## TlOH (space group R3m)
HSE06 hybrid DFT results
calculated lowest direct bandgap: 2.49 eV

## LaNiBi (space group F-43m)
HSE06 hybrid DFT results
calculated lowest direct bandgap: 1.38 eV

## ScOBr (space group Pnma)
HSE06 hybrid DFT results
calculated lowest direct bandgap: 4.60 eV
calculated band-gap energy (incl. SOC): 4.55 eV

## Ge7Se (space group C2/m)
HSE06 hybrid DFT results
calculated lowest direct bandgap: 1.07 eV
D_calc: 5.16 g/cm3
formation energy ΔE_cp relative to the most competing phases: 62 meV atom⁻¹

## PbHfO3 (space group R-3)
HSE06 hybrid DFT results
calculated lowest direct bandgap: 4.89 eV
experiment: PbHfO3 (perovskite, Pbam): band gap 3.4 eV (optical measurement)

## AlNbO3 (space group P-6m2)
HSE06 hybrid DFT results
calculated lowest direct bandgap: 2.49 eV

## BeSiS3 (space group I-42d)
HSE06 hybrid DFT results
calculated lowest direct bandgap: 3.68 eV

## K3Na2AlGe2S8 (space group P1)
HSE06 hybrid DFT results
calculated lowest direct bandgap: 3.73 eV

## Tl2SiO3 (space group Cmc2_1)
r2SCAN meta-GGA results
calculated lowest direct bandgap: 3.11 eV

## InGe2SbTe6 (space group R3)
HSE06 hybrid DFT results
calculated lowest direct bandgap: 1.46 eV

## LiSi6C6 (space group P3m1)
HSE06 hybrid DFT results
calculated lowest direct bandgap: 1.67 eV

## Zn3Be2S5 (space group Cm)
HSE06 hybrid DFT results
calculated lowest direct bandgap: 4.07 eV
D_calc: 3.55 g/cm3
formation energy ΔE_cp relative to the most competing phases: 32 meV atom⁻¹

## Zn2P2O7 (space group C2)
HSE06 hybrid DFT results
calculated lowest direct bandgap: 6.33 eV
D_calc: 3.15 g/cm3
formation energy ΔE_cp relative to the most competing phases: 31 meV atom⁻¹
experiment: Zn2P2O7 (α, C2/c): density 4.1 g/cm³ (directly measured density)

## Li5Ag3Mg4Ge4Te16 (space group P-4)
HSE06 hybrid DFT results
calculated lowest direct bandgap: 1.61 eV

## SrAcGaTiO6 (space group P21/m)
PBE0 results
calculated lowest direct bandgap: 5.71 eV
calculated band-gap energy (incl. SOC): 5.71 eV
D_calc: 7.29 g/cm3
formation energy ΔE_cp relative to the most competing phases: 3 meV atom⁻¹

## pyrite-type ZnF2
HSE06 hybrid DFT results
calculated lowest direct bandgap: 6.09 eV
experiment: ZnF2 (P42/mnm): band gap 7.0 eV

## 4H-GaSe
HSE06 hybrid DFT results
calculated lowest direct bandgap: 1.86 eV
experiment: GaSe (P63mc): band gap 3.5 eV (film, 1 layer, 77 K, scanning tunnelling spectroscopy)

## Be3V2O8 (space group R3)
HSE06 hybrid DFT results
calculated lowest direct bandgap: 4.86 eV

## GeSbSe3 (space group R-3)
HSE06+D3 results
calculated lowest direct bandgap: 0.39 eV
D_calc: 5.66 g/cm3
formation energy ΔE_cp relative to the most competing phases: 22 meV atom⁻¹

## Be3SeS2 (space group Cc)
HSE06 hybrid DFT results
calculated lowest direct bandgap: 4.01 eV
calculated band-gap energy (incl. SOC): 3.69 eV
D_calc: 3.11 g/cm3
formation energy ΔE_cp relative to the most competing phases: 10 meV atom⁻¹

## FeCrF6 (space group R-3)
r²SCAN+U results
calculated lowest direct bandgap: 2.45 eV

## In7AlO12 (space group P4_2/nmc)
HSE06 hybrid DFT results
calculated lowest direct bandgap: 2.55 eV

## CdSnI6 (space group R3)
HSE06 hybrid DFT results
calculated lowest direct bandgap: 1.75 eV

## SiSe (space group Cmc2_1)
r²SCAN+D4 results
calculated lowest direct bandgap: 0.70 eV

## CsBi(CO3)2 (space group P2_1)
rev-vdW-DF2 results
calculated lowest direct bandgap: 3.98 eV

## LaBi2Te4I (space group P6_3mc)
HSE06 hybrid DFT results
calculated lowest direct bandgap: 1.37 eV

## Tl2Au4S3 (space group Pmmn)
HSE06 hybrid DFT results
calculated lowest direct bandgap: 1.68 eV

## CaGdTiTaO7 (space group Imma)
HSE06 hybrid DFT results
calculated lowest direct bandgap: 4.64 eV

## Li5Al10Nb3V2N20 (space group P21)
SCAN results
calculated lowest direct bandgap: 2.43 eV

## Gd2Ti2O7 (space group Fd-3m)
HSE06 hybrid DFT results
calculated lowest direct bandgap: 4.49 eV
calculated band-gap energy (incl. SOC): 4.42 eV
experiment: band gap 3.5 eV (cubic pyrochlore)

## SrMn2Bi2 (space group P-3m1)
HSE06 hybrid DFT results
calculated lowest direct bandgap: 0.94 eV
D_calc: 6.65 g/cm3

## SnSiO4 (space group I41/amd)
HSE06 hybrid DFT results
calculated lowest direct bandgap: 4.25 eV